Computed values

Compound; Space group; System; lab value; Theory; Remark; Result
ordered Mg0.5Zn0.5Te; P-4m2, no. 115; -0.75% biaxial strain in the (001) plane; -; TASK; -; calculated bandgap 3.19 eV
Hf2Zr2P (hafnium zirconium phosphide); P-3m1, no. 164; -; -; WC; -; calculated bandgap 0.00 eV
Mg2NF; I41/amd; at 20 GPa; -; LAK; -; calculated minimum direct energy gap 3.786 eV
TiAgB (titanium silver boride); Cmcm, no. 63; +2.4% biaxial strain in the (100) plane, other dimensions held; -; BLYP; -; density of states N(E) averaged over approximately E_F ± 0.2 eV 0.479 states/eV per atom
SrCO3 (strontium carbonate); R3m, no. 160; -; SrCO3 (Pnma): bulk modulus = 62 GPa (powder, high-pressure X-ray diffraction); BEEF-vdW; -; bulk elastic modulus 47 GPa
Cd2SnPbPAs3; P1, no. 1; -; -; LDA; -; bulk elastic modulus 59 GPa
Mg4SnSe2Te3; R3m, no. 160; +2% biaxial strain in the (0001) plane; -; r2SCAN+rVV10; -; "strain energy 6.218 meV per atom; ⟨σ_∥⟩ (tension positive) 1.945 GPa"
HfTi3Sn8; P422; -; -; optPBE-vdW; -; density of states N(E) averaged over approximately E_F ± 0.4 eV 0.748 states/eV per atom
MgYZnGe2; P3m1; -; -; LDA; -; mean atomic volume 20.4 Å³/atom
Ga3AsSb2; P3m1, no. 156; at 4 GPa; -; HISS+SOC; doubtful; calculated bandgap 0.29 eV
Nb4TiCN4; P-6m2; -; -; PET-OMat-S (machine-learned potential); -; bulk elastic modulus 287 GPa
LiAlSe2 (lithium aluminum diselenide); I4/mcm, no. 140; -; -; PET-OMAD-S (machine-learned potential); without LO-TO splitting; highest optical phonon frequency at Γ 402 cm^-1
KMgBiCl6 (potassium magnesium bismuth chloride); P312, no. 149; -; -; PBEsol; -; formation energy per atom -1.58 eV per atom
Y2ScInN4 (yttrium scandium indium nitride); Pmm2, no. 25; -; -; HSE06; -; calculated minimum direct energy gap 1.867 eV
CdGaSbTe; R3m; -; -; r2SCAN; -; "lattice parameter a 4.445 Å; c-axis length 22.34 Å; volumetric mass density 5.624 g/cm^3; avg. NN distance r_NN 2.708 Å; minimum distance from Te to its nearest neighbors 2.675 Å; distance from Te to its farthest first-shell neighbor 2.819 Å"
Mg2TaCu; I4/mmm; -; -; PET-OMat-S (machine-learned potential); -; "elastic constant C44 69.09 GPa; Voigt-Reuss-Hill Poisson ratio ν_VRH 0.257; longitudinal wave velocity of the polycrystalline aggregate 4.547 km/s; polycrystalline transverse sound velocity 2.600 km/s; elastic Debye temperature θ_D 331.6 K"